Calculated properties

Crystal & Symmetry & Theory & Calculated E_g [eV] & experiment \\
\hline
glaserite-type BaNaPO4 & - & HSE06 & 6.45 & - \\
LiBO2 & P21 & DD-r2SCANH & 9.73 & LiBO2 (P21/c): optical gap = 7.56 eV (vacuum-UV transmission cutoff) \\